With r2SCAN meta-GGA, we obtain for Cl3Na2O12Te4Y3 (C2/c, #15) a G-modulus of 26.1 GPa, an E of 66.9 GPa, a Poisson's ratio (μ) of 0.28, a volumetric mass density of 4.71 g/cm^3, a bulk modulus under hydrostatic loading of 48.1 GPa and a universal anisotropy of 1.2. Calculations on Al3PtSc4 (P4/mmm, #123) with r2SCAN meta-GGA yield a G-modulus of 45.7 GPa, an E of 118 GPa, a Poisson's ratio (μ) of 0.29, a volumetric mass density of 5.04 g/cm^3, a bulk modulus under hydrostatic loading of 94.3 GPa and a universal anisotropy of 3.2. Calculations on Ca2F8Si (C2/m, #12) with r2SCAN meta-GGA yield a G-modulus of 24.2 GPa, an E of 65.8 GPa, a Poisson's ratio (μ) of 0.36, a volumetric mass density of 3.21 g/cm^3, a bulk modulus under hydrostatic loading of 76.5 GPa and a universal anisotropy of 30. Calculations on BiLa4Se2Si (P2/m, #10) with r2SCAN+rVV10 yield a G-modulus of 36.0 GPa, an E of 90.8 GPa, a Poisson's ratio (μ) of 0.26, a volumetric mass density of 6.38 g/cm^3, a bulk modulus under hydrostatic loading of 63.1 GPa and a universal anisotropy of 1.3. Calculations on Rb4HgAs2 (R-3m) with r2SCAN+rVV10 yield a G-modulus of 6.8 GPa, an E of 17.9 GPa, a Poisson's ratio (μ) of 0.31, a volumetric mass density of 3.95 g/cm^3, a bulk modulus under hydrostatic loading of 15.6 GPa and a universal anisotropy of 1.1. With r2SCAN+rVV10, we obtain for K2SrBr4 (Pbam) a G-modulus of 8.1 GPa, an E of 21.2 GPa, a Poisson's ratio (μ) of 0.30, a volumetric mass density of 3.24 g/cm^3, a bulk modulus under hydrostatic loading of 17.5 GPa and a universal anisotropy of 0.35. Calculations on Ca4Au3Bi (I4/mmm) with r2SCAN meta-GGA yield a G-modulus of 24.7 GPa, an E of 63.7 GPa, a Poisson's ratio (μ) of 0.29, a volumetric mass density of 7.89 g/cm^3, a bulk modulus under hydrostatic loading of 50.5 GPa and a universal anisotropy of 0.06. Calculations on Ba3Ga4Al4 (Immm) with r2SCAN meta-GGA yield a G-modulus of 32.8 GPa, an E of 79.5 GPa, a Poisson's ratio (μ) of 0.21, a volumetric mass density of 4.58 g/cm^3, a bulk modulus under hydrostatic loading of 44.9 GPa and a universal anisotropy of 0.36. With r2SCAN+rVV10, we obtain for AgHg2InTe4 (I-42m) a G-modulus of 13.4 GPa, an E of 36.4 GPa, a Poisson's ratio (μ) of 0.36, a volumetric mass density of 6.91 g/cm^3, a bulk modulus under hydrostatic loading of 43.8 GPa and a universal anisotropy of 1.2. Calculations on VAs (vanadium monoarsenide) (Cmcm, #63) with r2SCAN meta-GGA yield a G-modulus of 79.3 GPa, an E of 191 GPa, a Poisson's ratio (μ) of 0.21, a volumetric mass density of 6.39 g/cm^3, a bulk modulus under hydrostatic loading of 102 GPa and a universal anisotropy of 1.3. Experimentally, VAs (Pnma) has a density of 6.28 g/cm³. With r2SCAN meta-GGA, we obtain for Ag2HfPd9 (P4/mmm, #123) a G-modulus of 53.4 GPa, an E of 145 GPa, a Poisson's ratio (μ) of 0.36, a volumetric mass density of 12 g/cm^3, a bulk modulus under hydrostatic loading of 167 GPa and a universal anisotropy of 1.4. Calculations on KTlMg2F6 (P4/mmm) with r2SCAN meta-GGA yield a G-modulus of 46.5 GPa, an E of 117 GPa, a Poisson's ratio (μ) of 0.25, a volumetric mass density of 5.15 g/cm^3, a bulk modulus under hydrostatic loading of 79.0 GPa and a universal anisotropy of 0.01. With r2SCAN meta-GGA, we obtain for Ca2Ni3Rh (R-3m, #166) a G-modulus of 50.1 GPa, an E of 131 GPa, a Poisson's ratio (μ) of 0.30, a volumetric mass density of 6.36 g/cm^3, a bulk modulus under hydrostatic loading of 110 GPa and a universal anisotropy of 0.19. Calculations on CaCr2O4 (Pnma) with r2SCAN+U yield a G-modulus of 115 GPa, an E of 288 GPa, a Poisson's ratio (μ) of 0.25, a volumetric mass density of 4.82 g/cm^3, a bulk modulus under hydrostatic loading of 193 GPa and a universal anisotropy of 0.08. Measurements on it find a density of 4.87 g/cm³ (β) and a bulk modulus of 183 GPa (295 K, synchrotron X-ray diffraction to 16.2 GPa). With r2SCAN+rVV10, we obtain for AsCuIn2Te2 (I-4m2, #119) a G-modulus of 23.7 GPa, an E of 62.0 GPa, a Poisson's ratio (μ) of 0.31, a volumetric mass density of 5.89 g/cm^3, a bulk modulus under hydrostatic loading of 54.7 GPa and a universal anisotropy of 0.76. With r2SCAN meta-GGA, we obtain for PdRh4Sb3Sr2 (P-4m2, #115) a G-modulus of 29.6 GPa, an E of 81.6 GPa, a Poisson's ratio (μ) of 0.38, a volumetric mass density of 8.29 g/cm^3, a bulk modulus under hydrostatic loading of 107 GPa and a universal anisotropy of 0.83. Calculations on Ba8In2P (C2/m, #12) with r2SCAN meta-GGA yield a G-modulus of 5.2 GPa, an E of 13.7 GPa, a Poisson's ratio (μ) of 0.31, a volumetric mass density of 3.82 g/cm^3, a bulk modulus under hydrostatic loading of 11.6 GPa and a universal anisotropy of 1.3. Calculations on AlBa2In4Mg3 (P-4m2, #115) with r2SCAN meta-GGA yield a G-modulus of 22.7 GPa, an E of 56.9 GPa, a Poisson's ratio (μ) of 0.25, a volumetric mass density of 4.83 g/cm^3, a bulk modulus under hydrostatic loading of 37.9 GPa and a universal anisotropy of 0.24. With r2SCAN meta-GGA, we obtain for ErGe2Ni2 (I4/mmm, #139) a G-modulus of 53.2 GPa, an E of 141 GPa, a Poisson's ratio (μ) of 0.32, a volumetric mass density of 9.15 g/cm^3, a bulk modulus under hydrostatic loading of 134 GPa and a universal anisotropy of 0.22. With r2SCAN meta-GGA, we obtain for VFeCoRh (I-4m2) a G-modulus of 75.7 GPa, an E of 200 GPa, a Poisson's ratio (μ) of 0.32, a volumetric mass density of 8.88 g/cm^3, a bulk modulus under hydrostatic loading of 183 GPa and a universal anisotropy of 2.3. Calculations on Zr3SnC (Cmcm) with r2SCAN meta-GGA yield a G-modulus of 77.3 GPa, an E of 194 GPa, a Poisson's ratio (μ) of 0.26, a volumetric mass density of 7.06 g/cm^3, a bulk modulus under hydrostatic loading of 129 GPa and a universal anisotropy of 0.77. Calculations on Sb4SnTe7 (P-3m1, #164) with r2SCAN+rVV10 yield a G-modulus of 21.7 GPa, an E of 53.6 GPa, a Poisson's ratio (μ) of 0.23, a volumetric mass density of 6.36 g/cm^3, a bulk modulus under hydrostatic loading of 31.4 GPa and a universal anisotropy of 1.7. With r2SCAN meta-GGA, we obtain for FeZn7 (Fm-3m) a G-modulus of 39.1 GPa, an E of 104 GPa, a Poisson's ratio (μ) of 0.33, a volumetric mass density of 7.86 g/cm^3, a bulk modulus under hydrostatic loading of 102 GPa and a universal anisotropy of 0.53. Experiment gives FeZn7 (δ1, P63/mmc) a density of 7.25 g/cm³. Calculations on BaO8S2V (R-3, #148) with r2SCAN+U yield a G-modulus of 35.8 GPa, an E of 89.5 GPa, a Poisson's ratio (μ) of 0.25, a volumetric mass density of 4.06 g/cm^3, a bulk modulus under hydrostatic loading of 57.6 GPa and a universal anisotropy of 1.4.